DFT results

1. Sc$_{3}$GaSb$_{4}$Se$_{4}$Te$_{8}$ (space group Pm): PET-OMAD-S+D3(BJ) (machine-learned potential) V/N 26.2 A^3/atom
2. C$_{18}$Br$_{2}$F$_{10}$N$_{2}$S$_{2}$ (space group P2$_{1}$/c), under 8 GPa pressure: r2SCAN+D3(BJ)-ATM V/N 11.0 A^3/atom; vs observed: C18Br2F10N2S2 (P21/c) at ambient pressure: volume = 14.10 Å³/atom (110 K, diffraction)
3. Li$_{9}$NTe$_{3}$ (space group Pm$\bar{3}$m): PBEsol V/N 16.9 A^3/atom
4. SrZrO3 (space group Pnma), -1.2% uniaxial strain along [100]: rigid-ion Morse (force field) V/N 14.0 A^3/atom; vs observed: unstrained SrZrO3 (Pnma): volume = 13.79 Å³/atom (diffraction)
5. wurtzite indium antimonide: vdW-DF3-opt2 V/N 35.5 A^3/atom; vs observed: InSb (F-43m): volume = 33.98 Å³/atom (diffraction)
6. Ba$_{2}$LaCoO$_{6}$ (space group Fm$\bar{3}$m): GAM V/N 15.4 A^3/atom
7. C$_{6}$H$_{8}$Cl$_{4}$Hg$_{2}$N$_{2}$ (space group P$\bar{1}$): rVV10 V/N 13.8 A^3/atom; vs observed: volume = 13.95 Å³/atom (100 K, diffraction)
8. V2FePtNi4Pd4 (space group P1): PET-OMat-S (machine-learned potential) V/N 13.3 A^3/atom
9. Ca$_{2}$Pd$_{3}$AgSn$_{4}$ (space group P$\bar{4}$m2): MACE-MPA-0 (machine-learned potential) V/N 23.4 A^3/atom
10. ordered Mg$_{0.75}$Hg$_{0.25}$Te$_{0.25}$Se$_{0.75}$ (space group Imm2): PET-OMat-S (machine-learned potential) V/N 29.5 A^3/atom
11. SnBr$_{2}$I$_{2}$ (space group C2/c), under 2 GPa pressure: rev-vdW-DF2 V/N 34.6 A^3/atom
12. AgCu$_{2}$I$_{4}$ (space group P$\bar{4}$2m), under biaxial strain of +2% in the (110) plane: GFN1-xTB (tight binding) V/N 34.1 A^3/atom
13. SrLa$_{2}$Te$_{2}$F$_{4}$ (space group I4/mmm), uniaxial strain ∥ [001]: -1%: PET-OMat-S (machine-learned potential) V/N 21.4 A^3/atom
14. Ti3W3Al2C4 (space group P3m1), +1.6% uniaxial strain along [0001]: PBEsol V/N 12.1 A^3/atom
15. C$_{24}$H$_{20}$Si (space group P$\bar{4}$2$_{1}$c), under biaxial strain of +0.5% in the (110) plane: rVV10 (remark: doubtful: the cell isn't fully relaxed) V/N 9.6 A^3/atom; vs observed: unstrained C24H20Si (P-421c): volume = 10.29 Å³/atom (293 K, diffraction)
16. Zr$_{4}$C$_{2}$PO (space group R$\bar{3}$m): r2SCAN V/N 14.2 A^3/atom
17. Sr4Sc2C (space group I41/amd): PBEsol V/N 34.5 A^3/atom
18. Mo$_{4}$AlRuN$_{2}$ (space group P$\bar{6}$m2), uniaxial strain ∥ [11$\bar{2}$0]: -1.5%: MACE-MPA-0 (machine-learned potential) V/N 12.4 A^3/atom
19. fcc argon (space group Fm$\bar{3}$m): rVV10 V/N 34.5 A^3/atom
20. L12 CrPd3 (space group Pm-3m), +0.8% biaxial strain in the (001) plane: MACE-MPA-0 (machine-learned potential) V/N 15.2 A^3/atom
21. ordered Mg$_{0.5}$Zn$_{0.5}$PbS$_{2}$ (space group I$\bar{4}$), under 4 GPa pressure: PBEsol V/N 21.2 A^3/atom
22. TiZnGa$_{2}$ (space group P4/mmm): WC V/N 14.7 A^3/atom
23. Ag2CdBr2I2 (space group P1): HSE06 V/N 36.7 A^3/atom
24. Y$_{2}$BiTe (space group Fd$\bar{3}$m): r2SCAN V/N 30.5 A^3/atom